DFT results

[r2SCANh] Heusler Rh2CuSn in Fm-3m: lattice constant a = 6.135 Å; vs observed: a = 6.146 Å (Heusler)
[rev-vdW-DF2] berthierite (FeSb2S4): lattice constant a = 11.199 Å, lattice constant b = 3.630 Å, lattice constant c = 13.596 Å; vs observed: a = 11.385, b = 3.765, c = 14.147 Å (orthorhombic berthierite, Pnma setting, powder XRD, on the paper's own axes)
[RPBE] body-centered tetragonal In: lattice constant a = 3.386 Å, lattice constant c = 5.022 Å; vs observed: a = 3.25, c = 4.95 Å (tetragonal)
[r2SCAN] FeSiO3 in Pbca: lattice constant a = 5.241 Å, lattice constant b = 18.512 Å, lattice constant c = 9.028 Å; vs observed: a = 5.237, b = 18.418, c = 9.078 Å (297 K, diffraction, on the paper's own axes)